DFT (PBEsol) run on SrCaSc2P2O2 in Pm, No. 6 finished: ⟨ε∞⟩ = 6.417, isotropically averaged refractive index n(λ → ∞) = 2.533
DFT (PBEsol) run on BaSrTi2O6 in Fm-3m, No. 225 finished: ⟨ε∞⟩ = 6.519, isotropically averaged refractive index n(λ → ∞) = 2.553, optical anisotropy Δn (ne − no) = 0.000 [expt.: Ba0.5Sr0.5TiO3 (alloy, Pm-3m): electronic permittivity 5.72 (298 K, square of refractive index, film deposited at 40% OMR, refractive index squared), refractive index 2.45 (film, at 470 nm, 298 K)]
DFT (PBEsol) run on PbLaAuSeTe2 in Cmcm, No. 63 (remark: doubtful) finished: ⟨ε∞⟩ = 17.56, isotropically averaged refractive index n(λ → ∞) = 4.190
r2SCAN meta-GGA run on Ba2AlGa3Se8 in Pm, No. 6 finished: ⟨ε∞⟩ = 5.187, isotropically averaged refractive index n(λ → ∞) = 2.277
DFT (PBEsol) run on Al4Sb3As in P-43m, No. 215 (remark: doubtful) finished: ⟨ε∞⟩ = 11.54, direction-averaged lattice contribution to the thermal conductivity at 300 K = 32.48 W m-1 K-1, average κL at 300 K (isotopically pure) = 33.04 W m-1 K-1, isotropically averaged refractive index n(λ → ∞) = 3.398
DFT (PBEsol) run on Ba2SrLa4O9 in R3, No. 146 finished: ⟨ε∞⟩ = 4.304, isotropically averaged refractive index n(λ → ∞) = 2.075, optical anisotropy Δn (ne − no) = -0.020
r2SCAN+D3(BJ)-ATM run on RbCa2TaO5 in Immm, No. 71 finished: ⟨ε∞⟩ = 3.749, isotropically averaged refractive index n(λ → ∞) = 1.936
r2SCAN meta-GGA run on K4Ta3NbO12 in Im-3m, No. 229 finished: ⟨ε∞⟩ = 5.108, isotropically averaged refractive index n(λ → ∞) = 2.260, optical anisotropy Δn (ne − no) = 0.000 [expt.: KTa0.75Nb0.25O3 (alloy, Pm-3m): refractive index 2.1735 (at 1539 nm)]
SG4 run on Be2Zn2Te3S in Pm (remark: doubtful) finished: ⟨ε∞⟩ = 8.072, isotropically averaged refractive index n(λ → ∞) = 2.841
DFT (PBEsol) run on Rb2TeS2F4 in C2/m, No. 12 finished: ⟨ε∞⟩ = 2.955, isotropically averaged refractive index n(λ → ∞) = 1.719
DFT-LDA run on cubic BaZrO3, uniaxial strain ∥ [001]: -2% finished: ⟨ε∞⟩ = 4.921, isotropically averaged refractive index n(λ → ∞) = 2.218, optical anisotropy Δn (ne − no) = 0.009 [expt.: unstrained BaZrO3 (Pm-3m): electronic permittivity 4]
r2SCAN+D4 run on NaCuC2 in P4/mmm, No. 123, uniaxial strain ∥ [100]: +0.5% (remark: doubtful) finished: ⟨ε∞⟩ = 4.601, isotropically averaged refractive index n(λ → ∞) = 2.145
r2SCAN meta-GGA run on Ba4SrAu2O8 in I4/mmm, No. 139 finished: ⟨ε∞⟩ = 4.455, isotropically averaged refractive index n(λ → ∞) = 2.111
DFT (PBEsol) run on Cs2Rb2OAt2 in I4/mmm, No. 139 (remark: doubtful) finished: ⟨ε∞⟩ = 3.373, isotropically averaged refractive index n(λ → ∞) = 1.837
DFT (PBEsol) run on YLuTi2N2O4 in C2, No. 5 finished: ⟨ε∞⟩ = 7.994, isotropically averaged refractive index n(λ → ∞) = 2.827
DFT (PBEsol) run on Ba4P2O in Cmce, No. 64, (001) plane strained biaxially by +1% (remark: doubtful) finished: ⟨ε∞⟩ = 8.428, isotropically averaged refractive index n(λ → ∞) = 2.903